Computed values

formula; space group; system; method; remark; calculated Eg^dir [eV]; experiment
FeSbV; F-43m; -; PBEsol; -; 0.976; -
GaInN2; P3m1; -; LDA; -; 0.388; In0.5Ga0.5N (alloy, wurtzite, P63mc): band gap 1.75 eV (film, 295 K, optical absorption)
half-Heusler NiSiTi; -; -; LDA; -; 1.246; -
lanthanum yttriate (LaYO3); P3m1; under 3 GPa; PBE0; -; 6.733; -
LiI; Fm-3m; -1% uniaxial strain along [001]; PBE0; -; 6.150; unstrained LiI (NaCl structure, Fm-3m): band gap 6.1 eV
B1 potassium bromide; -; -; PBEsol; -; 4.364; band gap 7.4 eV
dipotassium peroxide (KO); P63/mmc; -; PBEsol; -; 2.218; -
antifluorite Na2Se; Fm-3m; +3% uniaxial strain along [001]; PBEsol; -; 1.940; -
GeSiC2; P-4m2; +1% uniaxial strain along [001]; HSE06@PBE; -; 2.687; -
zinc silicon nitride (ZnSiN2); P3m1; (10-10) biaxial strain, ε∥ = +2%, ε⊥ = 0; PBE+D3(BJ); -; 0.638; -
alpha-hexaboron monoxide; -; (0001) biaxial strain, ε∥ = -3%, ε⊥ = 0; PBEsol; -; 1.968; -
antifluorite dilithium selenide; -; ε_biax = -1% in the (111) plane; LDA; -; 3.353; -
rock-salt lead(II) telluride; Fm-3m; under 1 GPa; GLLB-SC; -; 1.261; PbTe (rocksalt, Fm-3m) at ambient pressure: smallest direct gap 0.32 eV (300 K)
c-boron nitride; -; uniaxial strain ∥ [110]: -1.5%; GW (G0W0 from PBE); -; 10.81; BN (hexagonal (layered), P63/mmc): smallest direct gap 6.42 eV (film, 300 K, photocurrent excitation spectroscopy)
clausthalite (lead(II) selenide); -; (001) biaxial strain, ε∥ = -2.4%, ε⊥ = 0; PBE; doubtful: the gap is so narrow that the bands may be crossed or inverted; 0.052; unstrained PbSe (rocksalt, Fm-3m): smallest direct gap 0.29 eV (300 K)
YCuO2; R-3m; on the lattice of LaCuO2; r2SCAN; -; 2.755; -